[r2SCAN+SOC] ZnSnAsSb in R3m, +2% uniaxial strain along [1-100]: theoretical VBM–CBM gap = 0.00 eV
[GGA-PBEsol] Na2O in Pn-3m: theoretical minimum direct band gap = 0.636 eV
[GGA-PBEsol] tetragonal Ga2AlAs3 in P-4m2, no. 115, P-4m2 ordering, 44% unlike pairs: cell length a = 4.026 angstrom, c = 17.04 angstrom, ρ = 4.705 g/cm^3, average distance from each atom to its closest neighbor = 2.461 angstrom
[SCAN] hexagonal WMoS2Se2 in P-6m2, no. 187 (remark: doubtful): electron band mass = 0.40 m_0
[RPBE] orthorhombic CsCNTe in Pnma, no. 62 (remark: doubtful: it includes the strain energy of another functional's geometry): formation enthalpy = -0.23 eV atom⁻¹
[r²SCAN] SrZrO3 in Pnma, -3% uniaxial strain along [010]: cell length a = 5.878 angstrom, lattice constant b = 7.972 angstrom, c = 5.852 angstrom, ρ = 5.495 g/cm^3, average distance from each atom to its closest neighbor = 2.166 angstrom, minimum first-shell distance around Sr = 2.490 angstrom [expt.: SrZrO3 (Pnma): a = 4.088 Å (on the paper's own axes); unstrained SrZrO3 (Pnma): density = 5.48 g/cm³]
[WC] Fe4Co3Ni in Pmm2: DOS near E_F (about ±0.2 eV) = 1.204 states/eV per atom, spin polarization around the Fermi energy = -26.27 %, largest on-site spin moment = 2.492 Bohr magnetons
[LAK] monoclinic Ge6SiC5 in Cm, no. 8, 12 GPa: DOS near E_F (about ±0.4 eV) = 0.153 states/eV per atom
[GGA-PBE] tetragonal ordered RbCl0.8I0.2 in P4/mmm, no. 123: lowest zone-centre optic mode frequency (negative when imaginary) = -29.82 1/cm
[LAK] orthorhombic MoFeIr2B2 in Pmn2_1, no. 31: total magnetic moment per atom = 0.36 Bohr magnetons per atom
[GGA-PBE] cubic Ni16Cd6Ge7 in Fm-3m, no. 225: cell length a = 11.62 angstrom
[PET-MAD-S 1.6 (machine-learned potential)] Si2GeSn in P3m1: atomic volume = 24.2 Å^3/atom
[GGA-PBEsol] CaAl2ZrO6 in R32: m_h* (harmonic average over directions) = 0.974 m_0
[rev-vdW-DF2] hexagonal ordered W0.5Mo0.5Se2 in P-6m2, no. 187, -1.2% (0001) biaxial strain: strain energy = 4.299 meV atom⁻¹, average in-plane normal stress (+ tensile, − compressive) = -2.740 GPa
[SevenNet-0 (machine-learned potential)] alpha-quartz GeO2 in P3221, +2% biaxial strain in the (0001) plane: atomic volume = 14.8 Å^3/atom [expt.: unstrained GeO2 (P3221): volume = 13.53 Å³/atom (diffraction)]
[LDA] trigonal Hg3S2Se in P3m1, no. 156 (remark: doubtful): single-crystal elastic constant C44 = 13.07 GPa, ν (Hill average) = 0.393, polycrystalline P-wave velocity = 3.214 km/s, polycrystalline shear wave velocity = 1.352 km/s, Debye temperature from elastic constants = 154.1 K